First-principles data

We ran rVV10 on ordered SnS₀.₅Se₀.₅ [#31] and found that its lowest zone-center optical phonon frequency (negative if imaginary) is 31.01 cm⁻¹.
When YScAl₂N₄ (yttrium scandium aluminum nitride) [#10] ((001) in-plane biaxial strain of -0.5%) is calculated with LDA, the V/N is 10.2 Å3/atom.
Experimentally, NbN (δ, cubic, Fm-3m) has a band gap of 0 eV (a metal, no gap). When WC-type NbN is calculated with revPBE, the calculated E_gap is 0.00 eV.
We ran PBEsol on In₃Ga₄P₇ (indium gallium phosphide) [#160] and found that its V/N is 22.3 Å3/atom.
In experiments on NaPO3 (amorphous), the density is 2.48 g/cm³ (metaphosphate glass). When NaPO3 [R-3c] is calculated with LDA (remark: doubtful), the mass per unit volume is 4.395 g/cm^3, the mean nearest-neighbour distance is 1.794 Å and the mean bond length between the P site and its 6 nearest neighbours is 1.708 Å.
Experimentally, ZrN (Fm-3m) has a formation enthalpy of -87 kcal/mol, or -1.89 eV/atom (298 K). When rock-salt ZrN [Fm-3m] is calculated with PW91, the E_f is -1.79 eV per atom.
We ran PBE on Sc₂Ti₂O₇ (scandium titanium oxide) [#12] ((010) in-plane biaxial strain of +1.5%) and found that its CBM effective mass is 3.14 m_0.
When Si₅C₇ [#8] ((010) plane strained biaxially by +1%, remaining dimensions unchanged) is calculated with r2SCAN+D3(BJ), the DOS within ~0.4 eV of EF is 0.089 states/eV per atom.
When BaLaAlO₄ (barium lanthanum aluminum oxide) [#107] is calculated with PBEsol, the mass per unit volume is 6.540 g/cm^3, the mean nearest-neighbour distance is 2.123 Å, the lattice parameter along the a axis is 3.831 Å, the c is 12.71 Å and the mean bond length between the Ba site and its 9 nearest neighbours is 2.708 Å.
When SmCrGe [Pnma] is calculated with PBE, the E_f is -0.38 eV per atom.
We ran PBEsol on RuPdGe (ruthenium palladium germanide) [#129] and found that its magnetization M is 0.00 μ_B/atom.
We ran PBEsol on ZrVMo₂ intermetallic [#10] and found that its mass per unit volume is 8.689 g/cm^3, its mean nearest-neighbour distance is 2.661 Å, its lattice parameter along the a axis is 2.829 Å, its length of lattice vector b is 4.316 Å, its c is 5.289 Å and its cell angle beta (conventional cell) is 98.66 degrees.
Experimentally, TaC (Fm-3m) has a volume of 11.04 Å³/atom (diffraction). When zinc-blende TaC is calculated with r²SCAN, the V/N is 14.0 Å3/atom.
We ran PBE+D3(BJ) on Mo2Se3Te [P3m1] (-1.5% uniaxial strain along [11-20]) and found that its strain energy per atom is 2.486 meV per atom and its axial stress under uniaxial loading (tensile positive) is -2.604 GPa.
When Li₃LaBi₂ intermetallic [#164] ((0001) plane strained biaxially by +2%, remaining dimensions unchanged) is calculated with r2SCAN+D3(BJ)-ATM, the strain energy per atom is 5.970 meV per atom and the average in-plane stress (tensile positive) is 1.903 GPa.
When Ti₂Si₃C₃Sn₂ [#156] is calculated with PET-OMat-S (machine-learned potential), the E_f is 0.32 eV per atom.
We ran revTPSS on W2B [I4/mcm] and found that its DOS within ~0.2 eV of EF is 0.572 states/eV per atom.
When LuNbO₂Se₂ [#115] is calculated with LDA (remark: doubtful), the DOS within ~0.2 eV of EF is 0.290 states/eV per atom.
We ran r2SCANh on Sc7InN8 [P2/m] and found that its calculated direct gap Eg,dir is 1.426 eV.
When CdSnO₂ (cadmium tin oxide) [#99] (3 GPa) is calculated with r2SCAN+rVV10, the (V − V0)/V0 is -6.575 %.
When Sc₃Ga₃WO₁₂ (scandium gallium tungsten oxide) [#146] is calculated with PET-OMAD-S (machine-learned potential), the V/N is 10.8 Å3/atom.
When SnSi₅ (tin silicide) [#44] is calculated with PBE, the calculated E_gap is 0.32 eV.
When dolomite-type MgCdC2O6 [R-3] (+3.6% shear strain between [1-100] and [0001]) is calculated with PBE, the lowest zone-center optical phonon frequency (negative if imaginary) is 125.0 cm⁻¹, the relative permittivity εr (electronic contribution, averaged over directions) is 3.066 and the isotropically averaged refractive index n(λ → ∞) is 1.751.
We ran PBE on InGaPAs [P3m1] and found that its lattice parameter along the a axis is 4.119 Å, its c is 6.837 Å, its mass per unit volume is 4.800 g/cm^3, its mean nearest-neighbour distance is 2.510 Å, its minimum first-shell coordination distance d_min of P is 2.485 Å and its longest P–neighbour distance in the first coordination sphere is 2.583 Å.